First-principles data

AuAlSe2, sheet, +0.75% biaxial strain in its plane by RPBE (remark: doubtful) -> electron affinity 4.61 eV
ErNbO4 (space group Cmmm) by DFT (PBE) -> largest single-site spin moment (m_max) 2.872 μB
O3-NaScO₂, biaxially strained by +1.5% in the (0001) plane by rSCAN -> atomic volume 11.9 Å³ per atom [experimental value: unstrained NaScO2 (R-3m): volume 11.77 Å³/atom (diffraction)]
Ga₃PSb₂ (space group Imm2, no. 44), under biaxial strain of -3.6% in the (010) plane, other dimensions fixed by DFT (PBEsol) -> softest optical mode frequency at q = 0 (negative if unstable) 45.77 cm-1
CaZnGeSb₂ (space group P-6m2, no. 187) by rev-vdW-DF2 -> calculated band-gap energy 0.00 eV
GaAlN2 (space group P3m1), at 5 GPa by PET-OMat-S (machine-learned potential) -> atomic volume 10.9 Å³ per atom
MgZn₅O₆ (space group Cm, no. 8), biaxially strained by -1.6% in the (001) plane by DFT (PBE) -> reciprocal of the direction-averaged inverse hole effective mass 0.590 m_0, energy difference ΔE with respect to the unstrained lattice 3.543 meV atom⁻¹, average in-plane stress (tensile positive) -2.775 GPa
fluorite-type PtAl₂ (space group Fm-3m, no. 225) by WC -> formation energy from the elements -0.91 eV per atom [experimental value: formation enthalpy -252 kJ/mol (quoted from the de Boer and Pretorius compilations)]
rock-salt ZrN by r2SCAN meta-GGA -> bulk modulus K 264 GPa [experimental value: bulk modulus 216 GPa (single crystal, from measured single-crystal elastic constants)]
InGaAlSb₃ (space group P3m1, no. 156), uniaxially strained by +1.2% along [11-20] by DFT (PBEsol) -> atomic volume 31.0 Å³ per atom
Fe₂Pt₃Ni₃ (space group P-4m2, no. 115), biaxially strained by -1% in the (001) plane by DFT (PBEsol) -> a-axis lattice constant 3.640 Å, lattice constant c 7.527 Å, ρ_calc 14.54 g cm⁻³, average nearest-neighbor distance ⟨d_NN⟩ 2.563 Å, minimum first-shell coordination distance d_min of Pt 2.554 Å, maximum distance from Pt to its first-shell neighbors 2.683 Å
Ta₂NbSbO₁₀ (space group Pm, no. 6), uniaxial [100] strain of +2%, laterally clamped by PET-OMAD-S (machine-learned potential) -> energy difference ΔE with respect to the unstrained lattice 6.606 meV atom⁻¹, axial stress under uniaxial loading (tensile positive) 6.811 GPa
ZrReSi (space group P-62m, no. 189) by AM05 -> density of states within about 0.2 eV of the Fermi energy 0.266 states/eV per atom
In₃SbBi₂ (space group Pmm2, no. 25), biaxially strained by +1% in the (001) plane by DFT (PBEsol) -> calculated band-gap energy 0.00 eV
In₂Te₃, sheet by rSCAN -> work function φ 5.70 eV
ordered PdGe₀.₅Si₀.₅ (space group P2₁, no. 4), biaxially strained by -1.5% in the (100) plane by PET-OMAD-S (machine-learned potential) (remark: doubtful: it relaxed to a cell whose proportions differ from the given one's by over 8%) -> atomic volume 14.7 Å³ per atom
willemite-II Si₃N₄ (space group I-43d, no. 220), under biaxial strain of -4.5% in the (110) plane, other dimensions fixed by GLLB-SC -> calculated band-gap energy 6.70 eV [experimental value: unstrained Si3N4 (amorphous): band gap 5.0 eV (stoichiometric)]
spinel MnGa₂O₄ by r2SCAN meta-GGA (remark: not the ground state; doubtful) -> reciprocal of the direction-averaged inverse hole effective mass 1.360 m_0
HfSn₃O₈ (space group C222, no. 21) by r2SCAN meta-GGA -> total (electronic + ionic) dielectric constant 9.5
ZnWO₄, sheet by DFT-LDA -> electron affinity 4.51 eV
PtS₂, sheet by PBE+SOC (remark: doubtful) -> reciprocal of the direction-averaged inverse hole effective mass 1.004 m_0
anti-CdI2-type Ta₂C, biaxially strained by -1.5% in the (0001) plane by r2SCAN meta-GGA (remark: doubtful: the k-mesh, or the interpolation on it, may be too coarse) -> density of states within about 0.2 eV of the Fermi energy 0.220 states/eV per atom, average v_F 4.457 10⁵ m/s
HfMoO₅ (space group Pm, no. 6) by DFT (PBEsol) (remark: without LO-TO splitting) -> highest phonon wavenumber at q = 0 (without LO–TO splitting) 870 cm-1
PtPd₂NiSi₄ (space group Pm, no. 6), biaxially strained by -1.5% in the (001) plane by PET-OMat-S (machine-learned potential) -> atomic volume 14.2 Å³ per atom